| crystal | symmetry | system | functional | volume [Å³/atom] | measured |
|---|---|---|---|---|---|
| LaInSi | P63/mmc | - | DFT (PBEsol) | 24.4 | - |
| Ni5Pb | Cmmm | - | SevenNet-l3i5 (machine-learned potential) | 12.8 | - |
| Rh2KP2 | I4/mmm, no. 139 | - | PET-MAD-S 1.6 (machine-learned potential) | 20.1 | volume 19.59 Å³/atom (diffraction) |
| Ge5SSeTe3 | Cm, no. 8 | under biaxial strain of -2% in the (001) plane | DFT (PBEsol) | 23.4 | - |